Calculations on antiperovskite Cr3GaN (space group Pm-3m) (-1.5% uniaxial strain along [111]) with GGA-PBE yield an a-axis lattice constant of 3.817 Å, a theoretical density of 7.162 g/cm³, a nearest-neighbor distance averaged over all atoms of 2.063 Å, a shortest bond length from Cr to its first coordination sphere of 1.908 Å, a largest Cr–ligand distance in the first coordination shell of 1.908 Å and a mean transverse normal strain of 0.528 %. As measured, unstrained Cr3GaN (Pm-3m) has a = 3.88 Å (powder). With PBE+D3(BJ), we obtain for PtS₂ (space group P-3m1) (-0.5% uniaxial deformation along [11-20]) (remark: without LO-TO splitting) a highest Γ-point phonon frequency of 331 cm^-1. Experimentally, PtS2 (P-3m1) has a highest zone-centre phonon of 343 cm⁻¹ (film, Raman). With PBE+D3(BJ), we obtain for NbW3S3Se5 (space group Pm) (+1.2% biaxial strain in the (001) plane) a density of electronic states g(E) within roughly 0.4 eV on either side of the Fermi level of 0.242 states/eV per atom, a total energy per atom referenced to zero strain of 3.943 meV atom⁻¹ and a mean in-plane stress (negative in compression) of 2.783 GPa. With B3LYP, we obtain for willemite-II Si₃N₄ a theoretical electronic band gap of 6.16 eV. Experiment gives Si3N4 (amorphous) a band gap of 5.0 eV (298 K). Calculations on Dy2CoPb4 (space group P4/nmm) with GGA-PBE yield an enthalpy of formation of 0.04 eV/atom. Calculations on cubic ZrBaO₃ (space group Pm-3m) ((110) in-plane biaxial strain of +2.4%) with PET-MAD-S 1.6+D3(BJ) (machine-learned potential) yield a lowest optical phonon frequency at Γ (imaginary shown as negative) of 78.60 cm^-1. Calculations on Nb₃AsP₂ (space group Cm) (42% unlike-species pairs, Cm ordering) with GGA-PBEsol yield a density of electronic states g(E) within roughly 0.4 eV on either side of the Fermi level of 0.269 states/eV per atom. With r²SCAN, we obtain for Co3Se4 (space group C2/m) a magnetic moment per atom of 0.24 Bohr magnetons per atom.